DFT results

## Sc₂TaNbO₈ (C2, No. 5)
MACE-MPA-0 (machine-learned potential) results
formation energy from the elements: -3.22 eV per atom

## InSn (Pm3̄m, No. 221)
r2SCAN results
density of states within about 0.2 eV of the Fermi energy: 0.487 states/eV per atom
average Fermi velocity: 13.99 10⁵ m/s

## Ta₂VN₃ (P6̄, No. 174), -2.25% (0001) biaxial strain
PBEsol results
theoretical bandgap: 0.00 eV

## pyrargyrite silver thioantimonite (R3c, No. 161), +1.2% (0001) biaxial strain
LDA results
atomic volume: 20.5 A^3/atom
experiment: unstrained Ag3SbS3 (R3c): volume 21.94 Å³/atom (diffraction)

## SiO₂ (silica) (P6₂22, No. 180)
SevenNet-l3i5+D3(BJ) (machine-learned potential) results
formation energy from the elements: -2.81 eV per atom
experiment: SiO2 (amorphous): formation enthalpy -903.49 kJ/mol, or -3.1213 eV/atom (298.15 K)

## ZrSi7C8 (P3m1)
GFN1-xTB (tight binding) results
theoretical bandgap: 0.88 eV

## InGa₂N₃ (Cm, No. 8), under biaxial strain of +2% in the (100) plane, other dimensions fixed
PET-OMAD-S+D3(BJ) (machine-learned potential) results
strain energy per atom: 12.28 meV atom⁻¹
⟨σ_∥⟩ (tension positive): 7.500 GPa

## LiWO₃ (R3̄c, No. 167)
r2SCAN+D3(BJ) results
softest optical mode frequency at q = 0 (negative if unstable): -130.6 1/cm

## Cd₄ZnTe₅ (Imm2, No. 44), under biaxial strain of -4.5% in the (001) plane, other dimensions fixed
Stillinger-Weber (force field) results
strain energy per atom: 44.70 meV atom⁻¹
⟨σ_∥⟩ (tension positive): -5.240 GPa

## Al8P7As (R3m)
r2SCAN results
hole conductivity effective mass (directional harmonic mean): 0.427 m₀

## SrLu2Mn2O7 (C2/m)
PBE+U results
total magnetic moment per atom: 0.67 Bohr magnetons per atom

## L12 NbCo3 (Pm-3m)
PBEsol results
density of states within about 0.2 eV of the Fermi energy: 0.936 states/eV per atom
average Fermi velocity: 2.703 10⁵ m/s